## SbSn2 in #3
GGA-PBE results
remark: doubtful: it includes the strain energy of another functional's geometry
formation energy: 0.07 eV/atom

## SnSi5C6 in #156, under biaxial strain of +1.5% in the (10-10) plane, other dimensions fixed
r²SCAN results
strain energy Es: 8.149 meV atom⁻¹
avg. in-plane stress (+ = tension): 7.630 GPa

## LiMnF3 in R-3
WC results
remark: not the ground state
max. atomic spin moment ms: 4.462 Bohr magnetons

## KMnAs in P4/nmm
r²SCAN results
average volume per atom: 24.7 Å³ per atom

## K2ClBr in #166
GGA-PBEsol results
wavenumber of the lowest-lying optical phonon at the Brillouin zone centre (negative if imaginary): 86.60 cm^-1

## ScInAl2N4 in #6, +3.6% axial strain in the [010] direction
GGA-PBE results
remark: doubtful
hole conductivity effective mass (directional harmonic mean): 1.173 m0

## ScInAl2As4 in #156, under biaxial strain of +1.5% in the (0001) plane
PET-OMAD-S (machine-learned potential) results
average volume per atom: 25.8 Å³ per atom

## ScSbSeTe2, nanosheet
GGA-PBE results
remark: doubtful
E_vac − E_VBM: 4.37 eV

## KCuTiN2 in #115, under biaxial strain of +1% in the (001) plane, other dimensions fixed
PET-OMAD-S (machine-learned potential) results
wavenumber of the lowest-lying optical phonon at the Brillouin zone centre (negative if imaginary): 80.91 cm^-1

## Ni3GeO4 in Cm
rev-vdW-DF2 results
DOS within ~0.2 eV of EF: 0.449 states/eV per atom
spin polarisation of the electronic states near the Fermi level: -25.06 %
max. atomic spin moment ms: 1.426 Bohr magnetons

## NbTiSi2 in Pmmm
PET-OMat-S (machine-learned potential) results
shear modulus (VRH average): 63.76 GPa
Young's modulus (Voigt–Reuss–Hill average): 167.2 GPa
VRH Poisson's ratio: 0.311
polycrystalline longitudinal sound velocity: 6.617 km/s
transverse elastic wave velocity in the polycrystal: 3.464 km/s
Debye temperature from elastic wave velocities: 463.8 K

## Pb6OTe5 in #12, under biaxial strain of -1.2% in the (001) plane
GGA-PBEsol results
calculated energy gap: 0.56 eV

## Ti5C2N3 in #12
GFN1-xTB (tight binding) results
wavenumber of the lowest-lying optical phonon at the Brillouin zone centre (negative if imaginary): 187.5 cm^-1

## RuCo3NiSi10 in #44
rSCAN results
DOS within ~0.4 eV of EF: 0.336 states/eV per atom

## Al2Cu in #71
PBE+D3(BJ) results
DOS within ~0.2 eV of EF: 0.348 states/eV per atom

## NaMgFeF6 in #163
r²SCAN results
max. atomic spin moment ms: 4.290 Bohr magnetons

## TaWB4 in #187, using the ZrWB4 cell parameters
GGA-PBE results
DOS within ~0.4 eV of EF: 0.263 states/eV per atom

## W2Cr5N7 in P-6m2
SCAN results
DOS within ~0.4 eV of EF: 0.797 states/eV per atom

## Cd2SnGeAs4 in P1
GGA-PBEsol results
formation energy: -0.01 eV/atom

## zinc-blende gallium arsenide in #216, under biaxial strain of -1.2% in the (110) plane
r²SCAN results
average volume per atom: 22.5 Å³ per atom
experiment: unstrained GaAs (F-43m): volume 22.59 Å³/atom (diffraction)

## AlB7N6P2 in #8
PBE+D3(BJ) results
distance from aluminum to the closest atom in its first coordination shell: 1.705 Å
longest Al–X distance (X = first-shell neighbor): 1.747 Å

## HfTi3O8 in #12
optB86b-vdW results
remark: doubtful
average electron effective mass: 0.98 m0

## MgZnO2 in #156
r²SCAN results
remark: doubtful: it includes the strain energy of another functional's geometry
ΔE (vs. Pmc21 phase): 2.13 meV atom⁻¹

## Cs4P3Br3 in Cm
HSE06@PBE results
calculated energy gap: 2.85 eV